First-principles data

Formula; Symmetry; System; Theory; Remark; Result; experimental value
rhombohedral Hf4InGaC2; R3m; -; r2SCAN; -; net magnetization 0.00 μB per atom; -
C49 HfSi2; Cmcm; -; r2SCAN; -; volume per atom 16.2 Å3/atom; volume 16.23 Å³/atom (diffraction)
rhombohedral TaCo4Ga3; R-3m; -; r2SCAN; -; "D_calc 10.55 g/cm3; E_compound − E_competing phases 39 meV per atom; cohesive energy per atom 4.66 eV per atom; density of states at the Fermi level 0.40 per eV per atom"; -
hexagonal Ta2CP; P63/mmc; (10-12) surface; r2SCAN; -; electron work function 3.96 eV; -
trigonal NbV2Se6; P-31m; -; r2SCAN+rVV10; the magnetic order is undecided; net magnetization 0.34 μB per atom; -
triclinic In3Se4; P1; -; r2SCAN+rVV10; -; "D_calc 5.79 g/cm3; E_compound − E_competing phases 4 meV per atom; cohesive energy per atom 3.34 eV per atom"; -
monoclinic InSb3S6; P21/m; -; r2SCAN, of the electrons alone, at long wavelengths; -; "refractive index anisotropy (Δn) 0.611; refractive index (RI) 3.046"; -
cubic CdRh2O4; Fd-3m; -; r2SCAN; -; "rigidity modulus 44 GPa; tensile modulus 122 GPa"; -
cubic Mg2Si; Fm-3m; -; r2SCAN; -; E_f -0.20 eV per atom; formation enthalpy -63.59 kJ/mol, or -0.2197 eV/atom (cubic)
alpha-Co2Si; -; (100) surface; r2SCAN; -; surface energy σ 2.34 J m-2; -
tetragonal CuZn2AlS4; I-4; temperature: 300; r2SCAN; -; r2SCAN BTE lattice thermal conductivity along c at 300 K 12.27 W/m-K; -
CsCl-type HfCo; -; -; PBEsol; -; E_f -0.38 eV per atom; formation enthalpy -95 kJ/mol (experimental value quoted from Guo and Kleppa)
triclinic Si4As2O11; P1; -; r2SCAN, static, by perturbation theory; -; "static SHG d_max (parallel polarizations) 1.36 pm/V; powder-averaged static SHG coefficient 0.78 pm/V"; -
rhombohedral Ca2Mg2N; R-3m; -; vdW-DF3-opt2; -; "D_calc 2.02 g/cm3; E_compound − E_competing phases 53 meV per atom; density of states at the Fermi level 0.32 per eV per atom"; -
rhombohedral FeF4; R-3c; -; r2SCAN+U; -; "maximum atomic magnetic moment μ_max 3.19 Bohr magnetons; spontaneous magnetization 0.00 T; FM stabilisation energy against the most favourable competing order -16 meV per magnetic atom"; -
K6CdTl6Pb6; R-3; -; r2SCAN; -; E_f -0.21 eV per atom; -
YCdSnSbO7; Imma; wavelength: 248, thickness: 2000, diameter: 50, bias: 3, gap: G0W0, bands: semilocal; G₀W₀@r2SCAN, with r2SCAN's spin-orbit correction; -; calculated absorber energy bandgap (Eg) in the photodiode 4.28 eV; -
wurtzite ZnS; P63mc; temperature: 300; Boltzmann equation in PBEsol; -; "isotropic average of κph at T = 300 K from the Peierls-Boltzmann equation at the PBEsol level 38.98 W/m-K; phonon thermal conductivity κph in the direction where it is lowest, from the Boltzmann equation with the PBEsol functional at 300 K 37.82 W/m-K; lattice thermal conductivity anisotropy κ_max/κ_min at 300 K (PBEsol, BTE) 1.09; phonon ⟨Γ/ω⟩ at 300 K (PBEsol, BTE) 1.64 %; coherence fraction κC/κL at 300 K (PBEsol, BTE) 0.18 %"; ZnS (zincblende, F-43m): thermal conductivity 0.26 W/(cm K) (300 K)
Ba2SnSbO6; P4/mmm; -; r2SCAN+rVV10; -; B0 148 GPa; -
CsZnBi; P63/mmc; -; r2SCAN+rVV10; -; "rigidity modulus 15 GPa; tensile modulus 38 GPa"; -
orthorhombic Sc2SnO4; Pnma; -; B3LYP; -; E_f -2.99 eV per atom; -
orthorhombic TiCr2SiB4; Pmmm; -; r2SCAN; -; net magnetization 0.00 μB per atom; -
tetragonal ScC; I-42d; -; r2SCAN; -; B0 130 GPa; -
BiInTe2; R-3m; (21-34) surface; r2SCAN+rVV10; -; surface energy σ 0.42 J m-2; -